Calculated properties

When AlTe (R3m) (at 2 GPa) is calculated with r²SCANh, the computed Eg (direct) is 2.752 eV.

When ScZr2HgN (scandium zirconium mercury nitride) (P4/mmm) is calculated with DFT-LDA (remark: without LO-TO splitting), the highest-frequency Γ mode without LO–TO splitting is 574 cm-1.

We ran PET-MAD-S 1.6 (machine-learned potential) on VPtAl intermetallic (F-43m) and found that its wavenumber of the lowest-lying optical phonon at the Brillouin zone centre (negative if imaginary) is 226.5 cm-1.

When CrB4 (Immm) is measured, the volume is 7.48 Å³/atom (293 K, diffraction). We ran PET-OMAD-S (machine-learned potential) on chromium tetraboride (Pnnm) and found that its mean atomic volume is 7.2 A^3/atom.

When Ti5MoAu2 intermetallic (P-4m2) is calculated with DFT-LDA, the mean atomic volume is 15.5 A^3/atom.

When Ti8Mg3Cd intermetallic (C2/m) is calculated with GGA-PBEsol, the formation energy is -0.01 eV per atom.

When AgZn2GaS4 (silver zinc gallium sulfide) (I-42m) is calculated with PET-OMat-S (machine-learned potential), the wavenumber of the lowest-lying optical phonon at the Brillouin zone centre (negative if imaginary) is 54.45 cm-1, the isotropic average of the lattice thermal conductivity tensor at room temperature is 4.409 W m-1 K-1, the lattice thermal conductivity κ⊥ (normal to c) at room temperature is 4.497 W m-1 K-1, the c-axis lattice thermal conductivity at room temperature is 4.234 W m-1 K-1 and the isotropic average of the lattice thermal conductivity tensor at room temperature in the absence of isotopic disorder is 4.459 W m-1 K-1.

When Cd2PbS2Te (P3m1) (using the Cd2HgS2Te cell parameters) is calculated with GGA-PBEsol (remark: without LO-TO splitting), the highest-frequency Γ mode without LO–TO splitting is 314 cm-1.

When GeSiO4 (Cmmm) (8 GPa) is calculated with rigid-ion Morse (force field), the mean atomic volume is 8.6 A^3/atom.

When Pd2Zn3 intermetallic (R-3m) is calculated with MS-B86bl, the computed energy gap is 0.00 eV.

When CsAlSe3 (Cc) (-0.8% biaxial strain in the (001) plane) is calculated with GGA-PBEsol (remark: doubtful: two programs disagree under PBEsol), the mean atomic volume is 31.7 A^3/atom.

When CaCd2ZnO4 (calcium cadmium zinc oxide) (Imma) is calculated with GGA-PBEsol, the mean atomic volume is 12.3 A^3/atom.

Experimentally, unstrained AgAlS2 (chalcopyrite, I-42d) has a = 5.707, c = 10.28 Å (298 K) and a density of 3.94 g/cm³. We ran r²SCAN on chalcopyrite silver aluminium sulfide (uniaxially strained by +1% along [001]) and found that its a-axis length is 5.707 angstrom, its length of lattice vector c is 10.45 angstrom, its crystallographic density Dx is 3.883 g/cc, its mean nearest-neighbor separation is 2.336 angstrom, its minimum first-shell distance around S is 2.260 angstrom and its distance from sulfur to the furthest atom in its first coordination sphere is 2.565 angstrom.

We ran r²SCAN on Ag2Sb2SeS5 (Cm) and found that its crystallographic density Dx is 5.118 g/cc, its mean nearest-neighbor separation is 2.420 angstrom, its a-axis length is 13.78 angstrom, its b is 3.897 angstrom, its length of lattice vector c is 8.443 angstrom and its cell angle beta (conventional cell) is 90.53 °.

When indium niobate (Pnc2) is calculated with SevenNet-l3i5 (machine-learned potential), the formation energy is -2.15 eV per atom.

When MoS3 (Imma) is calculated with HSE, the wavenumber of the lowest-lying optical phonon at the Brillouin zone centre (negative if imaginary) is -290.5 cm-1.